ordered Zr2Te2.5S0.5 [#12], biaxially strained by +1.5% in the (010) plane by DFT (LDA) → computed band-gap energy 0.00 eV
MgCu2TiO4 [#82] by DFT (PBEsol) → formation energy -1.91 eV per atom
Pb2OPo [#129] by DFT (r2SCAN) (remark: doubtful) → electron effective mass 0.41 m_0
CoPd2Zn [#99], biaxially strained by -0.75% in the (001) plane by DFT (PBEsol) → lattice parameter a 2.712 Å, c-axis lattice parameter 7.130 Å, ρ 10.68 g cm⁻³, mean nearest-neighbour distance 2.556 Å, shortest Pd–neighbor distance in the first coordination shell 2.544 Å, d_max from Pd to its first coordination shell 2.792 Å
Ba3SrFe2S9 [#156] by WC (remark: not the ground state; doubtful: it includes the strain energy of another functional's geometry) → formation energy -1.25 eV per atom
Sn7Si [P-4m2] by DFT (PBEsol) → formation energy 0.06 eV per atom
Ba3Ni [#65] by r²SCAN+rVV10 → density of states N(E) averaged over approximately EF ± 0.2 eV 0.745 states/eV per atom, ⟨vF⟩ 3.084 10⁵ m/s
La3Hg2Sn4 [C2/m] by hybrid DFT (HSE06) → density of states N(E) averaged over approximately EF ± 0.2 eV 0.315 states/eV per atom
MgCdZn2O4 [Cmmm] by DFT (r2SCAN) → formation energy -1.80 eV per atom
Yb3InC [Pm-3m] by DFT (r2SCAN) (remark: doubtful: two programs disagree under PBEsol) → lattice parameter a 4.977 Å, mean nearest-neighbour distance 2.695 Å, shortest Yb–neighbor distance in the first coordination shell 2.488 Å, d_max from Yb to its first coordination shell 2.488 Å
Föppl-structure dilithium peroxide, uniaxial [1-100] strain of +1.5% by hybrid DFT (HSE06) → V/N 8.1 Å³ per atom; vs experiment: unstrained LiO (P63/mmc): volume = 8.37 Å³/atom (diffraction)
ZnAu2Ga [#194] by DFT (r2SCAN) → density of states N(E) averaged over approximately EF ± 0.2 eV 0.183 states/eV per atom
VRuPd2 [#123] by DFT (PBEsol) → Debye temperature from elastic constants 471.2 K
UO3 [P212121], +3.6% shear strain between [100] and [010] by LDA+U → total energy per atom referenced to zero strain 5.268 meV atom⁻¹, shear stress 3.509 GPa
VNi2Ge [#11] by SevenNet-l3i5 (machine-learned potential) (remark: without LO-TO splitting) → highest-frequency Γ mode without LO–TO splitting 279 cm^-1
Ti3Ru4Ni2Al3 [#164], P-3m1 atomic arrangement with 67% mixed pairs by OFR2 → density of states N(E) averaged over approximately EF ± 0.4 eV 0.488 states/eV per atom